Formula & Space group & Case & Method & Computed smallest direct gap [eV] & expt. \\
\hline
Si2C & I-4m2 & on the lattice of Ge2C & HSE03+SOC & 0.692 & - \\
AcHgO6I & P312 & +1.5% biaxial strain in the (0001) plane & HSE & 3.081 & - \\
bromellite (beryllium oxide) & - & P = 4 GPa & r²SCAN & 8.718 & BeO (wurtzite, P63mc) at ambient pressure: band gap 10.6 eV \\
O$_9$SnSr$_3$Ti$_2$ & #164 & -3.6% [11$\bar{2}$0] uniaxial strain & DD-RSH-CAM & 5.666 & - \\